r2SCAN+rVV10 gives the (110) face of ScTiIrNi (F-43m) (film 10.9 angstroms in thickness) a calculated energy gap of 0.0 eV.

HSE06 gives the (010) face of ZrTi<sub>4</sub>Ir (C2/m) (film 6.7 angstroms in thickness) a calculated energy gap of 0.0 eV.

HSE06 gives the (11-20) face of La<sub>2</sub>AsTe (R-3m) (film 11.0 angstroms in thickness) a calculated energy gap of 0.0 eV.

HSE06 predicts that the (10-10) surface of Co5Pd (P-3m1) (13.1 Å film) has a calculated energy gap of 0.0 eV.

r2SCAN predicts that the (010) face of In<sub>2</sub>F<sub>3</sub> (C2/m) (film 6.5 angstroms in thickness) has a calculated energy gap of 1.4 eV.

HISS gives a (110)-oriented slab of TiCoNiCu (roughly 8 Å in thickness, outermost Cu sites occupied by Al) a calculated energy gap of 0.0 eV.

HISS+SOC gives TaRh2Ga (P4/mmm) a calculated energy gap of 0.0 eV.

HSE06+D3(BJ) gives Ga<sub>2</sub>Te<sub>2</sub>S<sub>3</sub> (C2/m) a calculated energy gap of 1.1 eV.

HSE06 gives a (100)-oriented slab of FeCo<sub>2</sub>Pt (roughly 7 Å in thickness, outermost Fe sites occupied by Cu) a calculated energy gap of 0.0 eV.

evGW@r2SCAN gives Au2FeCoF12 (P-1) a calculated energy gap of 5.0 eV.

HISS+SOC gives La2O3 (R-3c) a calculated energy gap of 5.9 eV. In the lab, La2O3 (P-3m1) shows a band gap of 5.5 eV (optical edge).

HSEsol predicts that the (110) face of MgPtCuIn (F-43m) (film 4.5 angstroms in thickness) has a calculated energy gap of 0.0 eV.

HSE06 gives KCaP (P4/nmm) a calculated energy gap of 2.4 eV.

HSE06 predicts that Pb2GeO4 (Fddd) has a calculated energy gap of 3.1 eV.

HSE12 predicts that the (100) surface of PdAg5 (Cmmm) (8.1 Å film) has a calculated energy gap of 0.0 eV.

HSE06 gives TiTaMo3 (Fmm2) a calculated energy gap of 0.0 eV.

HSE12s predicts that Cu4Al (P-3m1) has a calculated energy gap of 0.0 eV.

HSE03 gives the (100) face of Sc<sub>2</sub>Ge (P4/nmm) (film 10.1 angstroms in thickness) a calculated energy gap of 0.0 eV.

HSE06+D3 predicts that WMoS<sub>2</sub>Te<sub>2</sub> (P2/m) has a calculated energy gap of 0.8 eV.

PBEsol predicts that the (11-20) surface of Y3C (R-3m) (8.9 Å film) has a calculated energy gap of 0.0 eV.

LDA+SOC predicts that the (110) face of MgZrRhIn (F-43m) (film 11.6 angstroms in thickness) has a calculated energy gap of 0.0 eV.

HSE06@PBE predicts that CsO<sub>3</sub>Cl (R3m) has a calculated energy gap of 7.0 eV.

HSE06 predicts that the (100) face of Sc<sub>3</sub>Pt<sub>2</sub>Al (Immm) (film 5.3 angstroms in thickness) has a calculated energy gap of 0.0 eV.

HSE06 predicts that a (10-10)-oriented slab of Ti<sub>3</sub>Ni<sub>3</sub>GeSi<sub>2</sub> (approximately 10 Å thick, indexed in the ordered unit cell, with Pb on the outermost Si sites) has a calculated energy gap of 0.0 eV.

r2SCAN predicts that Ti<sub>3</sub>Ni<sub>4</sub>Ge<sub>2</sub>Si<sub>2</sub> (Immm) has a calculated energy gap of 0.0 eV.

HSE12s gives the (001) face of AuCu<sub>3</sub>Al<sub>2</sub> (I4<sub>1</sub>/amd) (film 17.2 angstroms in thickness) a calculated energy gap of 0.0 eV.

HSE06 predicts that a (100) film of YZrGe (about 8 Å thick (on the ordered crystal's own axes), with La for the outermost Y) has a calculated energy gap of 0.0 eV.

LDA predicts that the (010) face of Cs<sub>4</sub>PtO<sub>4</sub> (C2/m) (film 6.6 angstroms in thickness) (remark: doubtful: the gap is so narrow that the bands may be crossed or inverted) has a calculated energy gap of 0.1 eV.

DD-PBE0 predicts that Ba<sub>3</sub>Si<sub>2</sub>GeO<sub>9</sub> (R-3m) has a calculated energy gap of 6.0 eV.

r2SCAN gives the (100) face of VRh (Cmmm) (film 8.6 angstroms in thickness) a calculated energy gap of 0.0 eV.

r2SCAN+D3(BJ)+SOC gives LaYSb (P4/nmm) a calculated energy gap of 0.0 eV.

HISS gives HfTiPt<sub>2</sub>Se<sub>8</sub> (C2) a calculated energy gap of 1.0 eV.